PBEsol gives a neutral vacant Mo site (VMo) (site 2 of 3) in TaMoN2 (P3, trigonal) (36-atom host supercell) an electronic density of states near the Fermi level (within about 0.4 eV) of 0.338 states/eV per atom.

PBEsol gives a D022 TiAl3(100) slab (5.7 Å thick layer) a mean nearest-neighbour distance of 2.698 Å, a film thickness measured between the outermost atomic centers of 3.868 Å and a closest atom–atom distance of 2.656 Å.

revPBE predicts that a NiAs-type CrSb(11-20) slab (6.0 Å thick layer) has a vacuum work function of 4.2 eV.

PET-MAD-S 1.6 (machine-learned potential) predicts that a 2D sheet of ordered GaTe0.5Se0.5 has an in-plane ⟨Y2D⟩ of 62.97 N/m.

HSEsol gives an AlGaMgO4(11-20) slab (R3m, rhombohedral) (7.9 Å thick layer) a computed minimum direct energy gap of 3.918 eV.

r2SCAN gives Na3Cl2Br (I4/mmm, tetragonal) an a-axis length of 4.042 Å and a c-axis length of 17.08 Å.

PBE predicts that an InAlCTe(11-20) slab (R3m, rhombohedral) (3.9 Å thick layer) has an electron affinity of 3.6 eV.

SevenNet-0 (machine-learned potential) predicts that a neutral vacant N site (VN) in TiN (32-atom host supercell, Ti-rich regime) has an E_f of -0.9 eV.

r2SCAN gives a cubic BSb(110) slab (7.4 Å thick layer) an E_surf of 1.3 J/m^2.

HSE06@PBE gives Sn2S3Se (P3m1) a computed widest DOS gap near the Fermi level EF of 1.259 eV and a computed energy separation between the highest filled and lowest empty states of 1.259 eV.

MACE-MPA-0 (machine-learned potential) gives a neutral vacant Al site (VAl) in ScInAlN3 (P3m1, trigonal) (24-atom supercell, elemental reference states) an E_f of 5.9 eV.

PBEsol gives a slab model of the (010) surface of ZrSiN2F2 (approximately 7 Å thick, indexed in the ordered unit cell, with H on the outermost F sites) a computed electronic band gap of 2.5 eV.

PBE+D3(BJ) predicts that a 2D sheet of VSnSe4 (P2/m, monoclinic) (1L) has a ΔHf of -0.3 eV atom⁻¹.

r2SCAN+D3(BJ)-ATM predicts that a KO3Br(11-20) slab (R3m, rhombohedral) (8.9 Å thick layer) has a computed electronic band gap of 4.7 eV.

PET-OMat-S (machine-learned potential) gives Cd2Al5 (I4/mmm) (remark: without LO-TO splitting) an ω_max(Γ) of 285 cm^-1.

In the lab, bulk CsI3 (Pnma) shows a band gap of 1.79 eV (single crystal). HSE06@PBE predicts that a CsI3(001) slab (Pnma, orthorhombic) (10.1 Å thick layer) has a computed electronic band gap of 2.8 eV.

PBE0@PBE gives an antifluorite Rb2Se(110) slab (Fm-3m, cubic) (11.5 Å thick layer) a computed minimum direct energy gap of 3.142 eV.

LDA gives a neutral vacant Zn site (VZn) in MgCd2ZnO4 (Amm2, orthorhombic) (32-atom host supercell) a net spin magnetic moment per cell of 1.998 Bohr magnetons and a highest spin moment of any atom of 0.393 Bohr magnetons.

PET-OMAD-S (machine-learned potential) predicts that VMoC (I-4m2, tetragonal) has a volume per atom of 12 Å³ per atom.

PBEsol predicts that a Si2CGe(100) slab (Pmn2_1, orthorhombic) (10.1 Å thick layer) has a mean nearest-neighbour distance of 1.996 Å, a film thickness measured between the outermost atomic centers of 9.674 Å and a closest atom–atom distance of 1.804 Å.

PBE gives a neutral Ga antisite on the P site (GaP) (site 2 of 2) in ordered GaP0.5As0.5 (R3m, rhombohedral) (32-atom host supercell) (remark: doubtful) a net spin magnetic moment per cell of 0.109 Bohr magnetons and a highest spin moment of any atom of 0.012 Bohr magnetons.

r2SCAN+D3(BJ)-ATM predicts that orthorhombic-II ZrO2 has a harmonic average of the effective mass of holes over crystal directions of 1.186 mₑ.

When KO3Cl (P21/m) is measured, the static permittivity is 5.1 (298 K, at 60 MHz). PBEsol predicts that KO3Cl phase II has a total (electronic + ionic) dielectric constant of 6.

PBE+D3(BJ) predicts that Br on the I site (BrI) in SbSeI (Pnma, orthorhombic) (1 out of 8) has an a-axis length of 8.608 Å, a b-axis lattice constant of 4.095 Å, a c-axis length of 10.36 Å, an average distance from the dopant site to its 2 nearest neighbors of 2.978 Å and a volume change per atom of -0.901 %.